compound	space group	system	experiment	theory	remark	result
Ni2BeSi	No. 225	compare: mixture	-	BEEF-vdW against the same mixture relaxed again	-	BEEF-vdW decomposition energy ΔEd (compound minus competing-phase mixture) -27 meV per atom
CaGdMg2	No. 225	(110) slab	-	r2SCAN+rVV10	-	surface energy γ 0.9 J/m^2
WC-type ZrTe	-	(10-10) slab	-	the study of adsorption in HSE06 (starting from r2SCAN's structures)	-	H adsorption energy (HSE06) -1.14 eV
PrCrGe3	No. 194	(11-20) slab	-	r2SCAN	-	surface energy γ 1.1 J/m^2
Sr2CaAlO4F	No. 46	(211) slab	-	r2SCAN	-	surface energy γ 1.1 J/m^2
Tb2FeSi2	No. 12	-	-	r2SCAN+rVV10	4f moments left out	net magnetization 0.0 μB/atom
Hg2ZnTe3	Cc	-	-	HSE06	-	calculated smallest valence-to-conduction band separation at the same k-point 0.59 eV; calculated SOC-corrected band gap 0.30 eV
CaZr2Rh3	No. 123	(001) slab	-	r2SCAN	-	vacuum work function 2.1 eV
Zr3ZnO	Cmcm	-	-	r2SCAN	-	shear modulus G 81 GPa; Young's modulus of elasticity 205 GPa
monoclinic SrBiO3	-	-	-	r2SCANh	-	calculated Eg 1.4 eV
SbAs	R3m	-	-	r2SCAN+D4	-	net magnetization 0.0 μB/atom
CuMgO2	No. 67	-	-	r2SCAN+rVV10	-	largest site-resolved magnetic moment 0.55 μ_B; saturation magnetization 0.00 T; energy advantage of parallel spin alignment over the best alternative arrangement -96 meV per magnetic atom
ZnInGaO4	No. 160	Co_Zn	-	the study of a defect (r2SCAN, along one configuration coordinate)	-	defect emission linewidth (FWHM) at room temperature 0.56 eV; defect electron-phonon coupling strength (Huang-Rhys S) 12.3
CaTi3N4	No. 221	-	-	r2SCAN+rVV10	-	shear modulus G 185 GPa; Young's modulus of elasticity 443 GPa
ordered Mg0.2Zn0.8O	No. 156	-	Mg0.2Zn0.8O (alloy, wurtzite, P63mc): optical gap = 3.75 eV (film, 300 K, nominal composition, Mg fraction 0.1725 by EDX, Tauc plot of absorption)	DD-r2SCANH with spin-orbit coupling	-	calculated Eg 3.8 eV
Ru4ZnP2	No. 62	-	-	r2SCAN	-	bulk elastic modulus 250 GPa
Hf3Si2	No. 127	single bismuth impurity atom	-	r2SCAN	-	ΔH_sol(Bi) 1.21 eV; solution energy of Bi referenced to its chemical potential at saturation 1.21 eV; relaxation volume of the Bi solute 13.7 Å3; binding energy of the bismuth–vacancy complex 1.08 eV
ferberite (FeWO4)	No. 13	ion: Cu, by: interstitial, directions: 1	-	r2SCAN (on a learned potential's structures, which DFT didn't relax again where its forces were small, with any size correction from that potential's own relaxations)	-	interstitial Cu migration barrier along the lowest-energy path 0.171 eV
(NO2)8Pt(AsF6)7F6	No. 2	-	-	r2SCAN+rVV10	-	density 3.44 g/cc; formation energy with respect to competing phases 0 meV per atom; E_coh 3.55 eV/atom
Cu4Sn7S16	No. 166	-	band gap = 0.8 eV (trigonal), band gap = 0.63 eV (rhombohedral, powder, 300 K, UV-Vis diffuse reflectance)	r2SCAN+rVV10	-	calculated smallest valence-to-conduction band separation at the same k-point 0.68 eV; calculated SOC-corrected band gap 0.65 eV
Bi4B6O15	C2/c	-	-	r2SCAN+rVV10	-	shear modulus G 69 GPa; Young's modulus of elasticity 178 GPa
SrMg2 Laves phase	-	V_Sr (q = 0), Sr-rich	-	r2SCAN	-	defect formation enthalpy ΔHf 1.7 eV
ThAl3	P63/mmc	(10-11) surface	-	PBEsol	-	surface energy γ 1.4 J/m^2
Ca7Ge6	No. 62	-	-	r2SCAN	-	bulk elastic modulus 46 GPa
Mg3TeSe2	No. 9	In_Mg	-	the study of a defect in HSE06 (with r2SCAN+rVV10's lattice and size correction)	-	HSE06 defect acceptor level above the VBM 2.74 eV; HSE06 depth of the defect's deepest level from the nearer band edge 0.68 eV; HSE06 indium donor ionization energy 0.68 eV
W2Mo3Si3	No. 72	(141) slab	-	r2SCAN	-	vacuum work function 4.4 eV
NbCuGa	No. 38	-	-	r2SCAN	-	density 8.72 g/cc; formation energy with respect to competing phases 52 meV per atom; E_coh 4.65 eV/atom; N(EF) 0.36 per eV per atom
ZrMoMn	Imma	(211) surface	-	r2SCAN	-	surface energy γ 2.3 J/m^2
CdIn2Se4	No. 121	V_Se (q = 0), Se-rich	-	r2SCAN	-	defect formation enthalpy ΔHf 2.3 eV
Ni3P-type Ta3Ge	-	Br_i	-	r2SCAN	-	binding energy of a single interstitial Br atom -5.14 eV; excess volume of the cell with one added Br atom over the pristine cell 23.4 Å3; total magnetic moment of the cell with one extra Br atom relative to the pristine cell 0.00 μ_B
Na15Ba12PdAs16	Cm	-	-	r2SCAN+rVV10	-	formation energy from the elements -1.0 eV/atom
LiNi3O4	No. 12	-	-	r2SCAN+U	-	largest site-resolved magnetic moment 1.66 μ_B; saturation magnetization 0.17 T; energy advantage of parallel spin alignment over the best alternative arrangement -48 meV per magnetic atom